We ran HSE06@PBE on Ba2CaWO6 (I4/m) and found that its calculated band-gap energy is 4.7 eV. Experiment gives it a band gap of 3.6 eV (powder, diffuse reflectance).

When GeHfO₆Sr₂ (Fm3̄m, #225) is calculated with PBE0@PBE, the calculated band-gap energy is 6.7 eV.

When CuSbSeTe (P3m1, #156) is calculated with LDA, the calculated band-gap energy is 0.0 eV.

We ran HSE03 on BN (boron nitride) (Fmm2, #42) and found that its calculated band-gap energy is 4.4 eV. In experiments on BN (phase not stated), the band gap is 6.4 eV (300 K, indirect).

When rock-salt cesium bromide (Fm3̄m, #225) (at 1 GPa) is calculated with GW (G₀W₀@PBE), the calculated band-gap energy is 7.0 eV. As measured, CsBr (Pm-3m) at ambient pressure has a band gap of 7.3 eV.

When BiLa₂Pd₂ (P4/mbm, #127) is calculated with GGA-PBEsol, the calculated band-gap energy is 0.0 eV.

We ran rev-vdW-DF2 on Ti2WMoTe8 (P-6m2) and found that its calculated band-gap energy is 0.0 eV.

We ran LDA on MoS₂Se₂W (P6̄m2, #187) (-1% uniaxial strain along [1-100]) and found that its calculated band-gap energy is 0.7 eV. As measured, MoS2Se2W (alloy, P63/mmc) has an optical gap of 1.74 eV (nanostructure, UV-Vis absorbance).

We ran GGA-PBE on BaSnO2S (P4/mmm) (at 4 GPa) and found that its calculated band-gap energy is 0.0 eV.

We ran HSE06+D3(BJ) on 2H-copper gallium oxide (P6₃/mmc, #194) (-1% biaxial strain in the (0001) plane) and found that its calculated band-gap energy is 2.3 eV. Experiment gives unstrained CuGaO2 (phase not stated) an optical gap of 3.6 eV (direct absorption edge, at F and L points).

When GaIn₃P₄ (P4̄3m, #215) is calculated with GGA-PBE, the calculated band-gap energy is 0.6 eV. When In0.75Ga0.25P (P63mc) is measured, the band gap is 1.6 eV (nanostructure, 10 K, photoluminescence assigned to band-to-band emission).

We ran HSE03 on CuH₂NaS₂ (Pccm, #49) (+1% biaxial strain in the (010) plane) and found that its calculated band-gap energy is 2.8 eV.

When SrCaHf2O6 (P4/mmm) is calculated with r²SCAN, the calculated band-gap energy is 4.3 eV.

We ran BLYP on ScNbO₄ (scandium niobate) (P4̄m2, #115) and found that its calculated band-gap energy is 1.9 eV. In the lab, ScNbO4 (monoclinic wolframite-type, P2/c) shows a band gap of 4.8 eV (powder, UV-vis diffuse reflectance).

When MgO₄Zn₃ (P3m1, #156) is calculated with HSE06@PBE, the calculated band-gap energy is 2.8 eV. Measurements on Mg0.25Zn0.75O (alloy, wurtzite, P63mc) find a band gap of 3.8 eV (film, 300 K, optical absorption).

When a sheet of GeSb₂Se₂Te₂ is calculated with HSE06, the calculated band-gap energy is 0.8 eV.

We ran LDA on HfSeN2S (I-4m2) and found that its calculated band-gap energy is 0.0 eV.

We ran PBE0@PBE on ZnSnO₃ (zinc metastannate) (Ibam, #72) and found that its calculated band-gap energy is 3.9 eV. As measured, ZnSnO3 (R-3) has a band gap of 3.7 eV (powder, optical absorption).

We ran PBE0 on SiGe (P3m1) and found that its calculated band-gap energy is 1.5 eV. Experimentally, Si0.5Ge0.5 (alloy, amorphous) has an optical gap of 1.43 eV (film, hydrogenated a-Si,Ge:H, about 50 at.% Ge, magnetron sputtered, Tauc plot).

We ran HSEsol on AlB₅N₅P (P3m1, #156) and found that its calculated band-gap energy is 0.0 eV.

We ran TASK on GeSeSnTe (Pm, #6) (at 0.5 GPa) and found that its calculated band-gap energy is 0.6 eV.

We ran HSEsol on SnMoS2Se2 (Cm) and found that its calculated band-gap energy is 0.0 eV.

We ran GW (G₀W₀@PBE) on fluorite cadmium(II) fluoride (+2% biaxial strain in the (111) plane, other dimensions held) and found that its calculated band-gap energy is 5.1 eV. Measurements on unstrained CdF2 (cubic fluorite, Fm-3m) find a band gap of 8.0 eV.

When C₃Si (Pmm2, #25) is calculated with GFN1-xTB (tight binding), the calculated band-gap energy is 0.9 eV.